Calculated properties

Crystal, Space group, System, experimental value, Theory, Remark, Result
Ti3S2Te4, "P3m1, No. 156", P = 6 GPa, -, r2SCAN+rVV10, "doubtful: the average over energy may be far from the value at the Fermi level itself, and can even change the other way", density of electronic states g(E) within roughly 0.2 eV on either side of the Fermi level 0.391 states/eV per atom
MoSi2-type PdTi2, -, -, -, PET-OMat-S (machine-learned potential), -, lowest zone-centre optic mode frequency (negative when imaginary) 149.7 1/cm
Y3CdC, "Pm-3m, No. 221", -, -, DFT (PBEsol), "doubtful: the average over energy may be far from the value at the Fermi level itself, and can even change the other way", density of electronic states g(E) within roughly 0.2 eV on either side of the Fermi level 1.376 states/eV per atom
AlAgGeSe4, "I-4, No. 82", -, AlAgGeSe4 (phase not stated): optical gap = 2.02 eV (298 K), HSE06 hybrid DFT, -, theoretical bandgap energy 2.40 eV
W7Cr2V3, "Immm, No. 71", -, -, DFT (PBEsol), -, K_0 287 GPa
Ag2Sb2O7, "C2/m, No. 12", -, -, r2SCAN meta-GGA, -, density 5.847 g/cm^3; average nearest-neighbour interatomic distance 1.956 angstrom; length of lattice vector a 6.663 angstrom; c lattice constant 5.574 angstrom; cell angle beta (conventional cell) 92.71 deg; average distance from the Sb site to its 4 nearest neighbors 1.921 angstrom
wurtzite AlAs, P63mc, at 4 GPa, AlAs (F-43m) at ambient pressure: volume = 22.67 Å³/atom (diffraction), DFT (PBEsol), -, cell volume per atom 21.8 A^3/atom
PtPdIr8, "P4/m, No. 83", -, -, MS-PBEl, -, density of electronic states g(E) within roughly 0.2 eV on either side of the Fermi level 1.030 states/eV per atom
In4NAs2P, "P3m1, No. 156", -, -, HSE06 hybrid DFT, -, formation energy per atom -0.06 eV/atom
InScLu2O, "P4/mmm, No. 123", -, -, DFT (PBEsol), -, theoretical bandgap energy 0.00 eV
SnZnCu2SeTe3, "Cm, No. 8", -, -, r2SCAN meta-GGA, -, density 5.896 g/cm^3; average nearest-neighbour interatomic distance 2.513 angstrom; length of lattice vector a 8.489 angstrom; b-axis lattice constant 8.530 angstrom; c lattice constant 7.353 angstrom; cell angle beta (conventional cell) 125.1 deg
WGe5C6, "C222, No. 21", P = 3 GPa, -, DFT (PBEsol), -, theoretical bandgap energy 0.00 eV